Calculated properties

BaBi(PO₄)₂ (P-3) by r²SCAN => formation energy -2.34 eV per atom
monoclinic CuO (C2/c) by B3LYP => formation energy -0.79 eV per atom; vs measured: formation enthalpy = -37.1 kcal/mol, or -0.804 eV/atom (298 K)
Bi2MnTeO8 (C2/m) by r²SCAN+U => formation energy -1.33 eV per atom
Ti₂Ga (P6₃/mmc) by r²SCANh => formation energy -0.49 eV per atom; vs measured: formation enthalpy = -117 kJ/mol, or -0.4042 eV/atom (powder, 298 K, direct synthesis calorimetry)
Ca₂NbO₄ (Pbam) by r²SCAN => formation energy -3.09 eV per atom
Sm2OS2 (P21/c) by r²SCAN => formation energy -2.92 eV per atom
B11 TiAg (P4/nmm) by r²SCAN0 => formation energy -0.01 eV per atom; vs measured: formation enthalpy = -3.199 kJ/mol (powder, direct synthesis calorimetry)
Rb₂ScNpS₄ (P2/m) by r²SCAN+rVV10 => formation energy -1.95 eV per atom
RbBaFeH6 (F-43m) by r²SCAN => formation energy -0.34 eV per atom
Ba₂YbTaO₆ (R-3) by r²SCAN => formation energy -3.38 eV per atom
LuAsSe (Pnma) by r²SCAN => formation energy -1.53 eV per atom
La₇ReCl₁₂ (R-3) by r²SCAN+rVV10 => formation energy -2.25 eV per atom
La₆IO₁₂ (R-3) by r²SCAN => formation energy -3.05 eV per atom
Li₃Pt₃O₈ (R-3m) by r²SCAN => formation energy -1.18 eV per atom
half-Heusler YNiSb by revTPSS => formation energy -0.91 eV per atom
LiPuNS (R-3m) by r²SCAN => formation energy -1.66 eV per atom
Cs₃BiF₇ (Cm) by r²SCAN => formation energy -2.68 eV per atom
monoclinic perovskite BiMnO₃ (C2/c) by HSE => formation energy -1.47 eV per atom
Rb3K2UO6 (C2/m) by r²SCAN => formation energy -2.18 eV per atom
B19 TiPt by PBE0 => formation energy -1.04 eV per atom
L21 Ru₂VGe by r²SCAN0 => formation energy -0.82 eV per atom
Na3MnH6 (Fm-3m) by r²SCAN => formation energy -0.20 eV per atom
chalcopyrite CdSnAs2 (I-42d) by MS2 => formation energy -0.10 eV per atom; vs measured: formation enthalpy = -60.7 kJ/mol
wurtzite InN (P63mc) by MS2 => formation energy 0.06 eV per atom; vs measured: formation enthalpy = -4.8 kcal/mol, or -0.104 eV/atom (298 K)
Sm2Ni2In (Cmmm) by r²SCAN => formation energy -0.50 eV per atom
PmSm₄N₅ (I4) by r²SCAN => formation energy -1.72 eV per atom
MgZn2-type SmRu₂ by r²SCAN => formation energy -0.23 eV per atom
Sm₅Ge₃C (P6₃/mcm) by r²SCAN => formation energy -0.78 eV per atom
CaIn2PaTe4 (P2/m) by r²SCAN+rVV10 => formation energy -0.92 eV per atom
O3-LiVO₂ by r²SCAN0 => formation energy -2.85 eV per atom
Ru₃Sn₇ (Im-3m) by LAK => formation energy -0.04 eV per atom
PuNI (P4/nmm) by r²SCAN+rVV10 => formation energy -1.57 eV per atom